Simulation summary

NaH6PO6 [P212121] was studied in DD-r2SCANH, where its calculated band gap equals 10.29 eV.
tetragonal AgMnAuAsTe4 [I-4] was studied in BEEF-vdW, where its net magnetic moment μ equals 0.50 μ_B/atom.
trigonal W2Ru7Co [P3m1] was studied in DFT-PBEsol, where its a equals 2.706 Å, its c-axis lattice parameter equals 21.35 Å, its density ρ equals 13.91 g/cm³ and its average distance from each atom to its closest neighbor equals 2.613 Å.
Au2GeSe3 [Cmc21] (+0.75% biaxial strain in the (100) plane) was studied in r2SCAN+D3(BJ), where its electron effective mass equals 0.34 m₀.
rhombohedral CdSn3S4 [R-3m] was studied in DFT-r2SCAN, where its density ρ equals 5.268 g/cm³, its average distance from each atom to its closest neighbor equals 2.849 Å, its a equals 4.061 Å, its c-axis lattice parameter equals 79.01 Å and its average S-site bond length (6 nearest neighbors) equals 2.866 Å.
monoclinic Sr2AuZn [P21/m] was studied in DFT-PBEsol, where its atomic volume equals 29.2 Å³ per atom.
tetragonal W2CrMo [P4/mmm] was studied in rMS-RPBEl (remark: doubtful: it includes the strain energy of another functional's geometry), where its formation energy equals 0.07 eV atom⁻¹.
Within DFT-HSE06, trigonal BaHfAs2O8 [P-3m1] (remark: doubtful: it includes the strain energy of another functional's geometry) is found to have a formation energy of -2.34 eV atom⁻¹.
trigonal SnZr2Se3Te3 [P3m1] was studied in DFT-HSE06 (remark: doubtful: it includes the strain energy of another functional's geometry), where its formation energy equals -0.91 eV atom⁻¹.
Lu3ZrAs4 [Cmmm] was studied in PET-OMat-S (machine-learned potential), where its atomic volume equals 22.3 Å³ per atom.
Within DFT-PBEsol, Y3As2Bi [P-3m1] (P-3m1 order with 17% unlike pairs) is found to have a calculated band gap of 0.00 eV.
rhombohedral ordered Rb0.5K0.5ClF6 [R-3] ((11-20)-plane biaxial strain: +1%) was studied in PET-OMat-S (machine-learned potential), where its elastic strain energy equals 0.225 meV/atom and its average in-plane normal stress (+ tensile, − compressive) equals 0.236 GPa.
Within DFT-PBEsol, hexagonal TaNbGe [P-62m] is found to have a density ρ of 11.52 g/cm³, an average distance from each atom to its closest neighbor of 2.641 Å, an a of 7.143 Å, a c-axis lattice parameter of 3.390 Å and an average Nb-site bond length (4 nearest neighbors) of 2.600 Å.
Within DFT-r2SCAN, orthorhombic Fe4Pd3Pt2 [Imm2] is found to have an atomic volume of 14.0 Å³ per atom.
trigonal RaAs2O6 [P-31m] was studied in DFT-HSE06, where its atomic volume equals 14.0 Å³ per atom.
Experimentally, V2O3 (monoclinic, antiferromagnetic insulator, C2/c) at ambient pressure has a band gap of 0.75 eV (single crystal, optical conductivity). Within DFT-PBEsol, corundum-type V2O3 [R-3c] (at 9 GPa) is found to have a calculated band gap of 0.00 eV.